Calculated properties

[r2SCAN] SeSi4Zr3 (space group Pmmn): bulk modulus = 124 GPa
[HSE06] Ga3SeTe2 (space group Cmcm): calculated electronic band gap = 1.40 eV [expt.: Ga3SeTe2 (alloy, C2/m): band gap 1.78 eV (nanostructure, room-temperature photoluminescence)]
[r2SCAN+U] Cu3Ge2Nb2O12 (space group C2/m), (100) facet: specific surface energy = 1.02 J m⁻²
[r2SCAN+rVV10] scandium zirconium carbide (ScZr3C3) (space group Cm): rigidity modulus = 122 GPa, Young's modulus E = 292 GPa
[r2SCAN] vanadium(V) oxide (space group P42/mbc), (111) facet: specific surface energy = 0.29 J m⁻²
[r2SCAN, with faces that a learned potential relaxed and DFT didn't] CMo5Si3 Nowotny phase, face: (0 0 1): formation energy of a 5 nm nanoparticle from MLIP-relaxed slabs (no DFT relaxation) = -0.038 eV atom⁻¹
[r2SCAN] CaCu5-type Cu5La, elements: metals (remark: another defect is cheaper): lowest antisite pair formation energy = 2.45 eV
[r2SCAN+rVV10] cobalt zirconium bromide (Co2Zr25Br48) (space group R3m), (11-20) facet (remark: perhaps lowered by a distortion): specific surface energy = 0.85 J m⁻²
[r2SCAN] zirconium gold nitride (Zr2AuN) (space group P63/mmc): cell volume per atom = 16.5 Å³ per atom
[r2SCAN] intermetallic Lu2Hf3 (space group P21/m), (001) facet: specific surface energy = 1.56 J m⁻²
[r2SCAN] Ag3ScI6 (space group P31m): formation energy = -0.71 eV atom⁻¹
[HSE06+D3] Cd2ClHOS (space group R-3m): calculated electronic band gap = 1.91 eV